DFT results

With RPBE, we obtain for Hf1 S1 Se1 [No. 12] (+2.25% shear strain between [010] and [001]) a theoretical Eg^dir of 0.466 eV.
Calculations on ScTaO4 [P21/c] (-1.2% biaxial strain in the (001) plane) with optB88-vdW yield a theoretical Eg^dir of 3.821 eV.
Calculations on HfTiO4 [P-4m2] (at 20 GPa) with GW (G0W0 from PBE) yield a theoretical Eg^dir of 4.069 eV.
Calculations on a freestanding sheet of S1 Se3 W2 (+2% biaxial strain in its plane) with GFN1-xTB (tight binding) yield a theoretical Eg^dir of 1.777 eV.
With HSE06@PBE, we obtain for alpha-Ge₃N₄ (+0.5% biaxial strain in the (0001) plane) a theoretical Eg^dir of 3.908 eV.
With PBE0@PBE, we obtain for NaLiC2 [C2/c] a theoretical Eg^dir of 5.554 eV.
Calculations on Br4 Sn1 [No. 14] (at 6 GPa) with r²SCAN+D3(BJ) yield a theoretical Eg^dir of 2.487 eV.
Calculations on Y3TaO7 [C2221] (+3% biaxial strain in the (001) plane) with revTPSS yield a theoretical Eg^dir of 3.813 eV.
With HSE06@PBE, we obtain for Cd1 Mg3 O6 Zn2 [No. 156] (at 7.5 GPa) a theoretical Eg^dir of 3.470 eV.
Calculations on rock-salt SnTe (+2% biaxial strain in the (001) plane) with mBJ yield a theoretical Eg^dir of 0.227 eV. As measured, unstrained SnTe (rock-salt, Fm-3m) has a band gap of 0.3 eV (0 K, direct).
Calculations on H1 In1 O2 [No. 205] (started as P213) with DFT-PBE yield a theoretical Eg^dir of 2.001 eV. In the lab, H1 In1 O2 (Pmn21) shows an optical gap of 3.7 eV (at an unstated temperature, by diffuse reflectance, on a powder).
With HSE06@PBE, we obtain for Ge1 O4 Si1 [No. 65] (-1.6% uniaxial strain along [100]) a theoretical Eg^dir of 5.138 eV.
With hybrid DFT (HSE06), we obtain for beta-Zr₂N₂S a theoretical Eg^dir of 2.649 eV.
Calculations on Ge1 Pt2 Si1 Ti2 [No. 115] (+1.5% biaxial strain in the (001) plane) with B3LYP yield a theoretical Eg^dir of 2.048 eV.
With HSE06@PBE, we obtain for As1 In3 P2 [No. 8] (-3% biaxial strain in the (001) plane) a theoretical Eg^dir of 0.939 eV.
Calculations on Pd1 S4 Zr1 [No. 10] with vdW-DF yield a theoretical Eg^dir of 0.563 eV.
With HSE06@PBE, we obtain for Al2 Hg1 S4 [No. 82] (on the lattice of HgGa2S4) a theoretical Eg^dir of 3.207 eV.
Calculations on SrAgSeF [P4/nmm] with HSE06@PBE yield a theoretical Eg^dir of 1.973 eV.
With HSE06@PBE, we obtain for O6 Sn1 Te2 [No. 205] a theoretical Eg^dir of 5.325 eV.
Calculations on Mg2 S1 Se1 [No. 115] (+1% uniaxial strain along [110], other dimensions held) with WC yield a theoretical Eg^dir of 2.645 eV.
With hybrid DFT (HSE06), we obtain for Sb2 Se2 Te1 [No. 166] (-1% biaxial strain in the (0001) plane) a theoretical Eg^dir of 0.416 eV.
With HSE03, we obtain for Ga1 N2 Sc1 [No. 166] (+1% biaxial strain in the (10-10) plane) a theoretical Eg^dir of 3.629 eV.
Calculations on B1 Ga1 N1 P1 [No. 187] (+2.4% uniaxial strain along [11-20]) with HSE06@PBE yield a theoretical Eg^dir of 1.004 eV.
Calculations on Ga1 In1 S2 [No. 187] with WC yield a theoretical Eg^dir of 0.846 eV.
With HSEsol, we obtain for YScAl2O6 [P-3m1] (on the lattice of YLuAl2O6) a theoretical Eg^dir of 5.579 eV.
Calculations on Cd1 O2 Zn1 [No. 156] with hybrid DFT (HSE06) yield a theoretical Eg^dir of 1.455 eV.
With MS2, we obtain for Hf1 N8 Si5 [No. 82] (+1.6% uniaxial strain along [001]) a theoretical Eg^dir of 3.765 eV.
With PBE+D3(BJ), we obtain for 3C-GeC a theoretical Eg^dir of 3.340 eV.
Calculations on Ge1 O6 Si2 [No. 21] (on the lattice of SnSi2O6) with DFT-PBEsol yield a theoretical Eg^dir of 3.320 eV.
With DFT-PBE, we obtain for Fe1 Ni1 Si2 [No. 31] (-4.5% biaxial strain in the (001) plane, other dimensions held) (remark: doubtful: the gap is so narrow that the bands may be crossed or inverted) a theoretical Eg^dir of 0.176 eV.
With LDA (VWN), we obtain for WMoSe4 [P-6m2] (+1.2% biaxial strain in the (0001) plane) a theoretical Eg^dir of 1.220 eV. As measured, unstrained WMoSe4 (alloy, P63/mmc) has a smallest direct gap of 1.56 eV (optical absorption at room temperature).
Calculations on As4P3Cl3 [Pc] (+1.5% biaxial strain in the (001) plane) with HSE06@PBE yield a theoretical Eg^dir of 1.222 eV.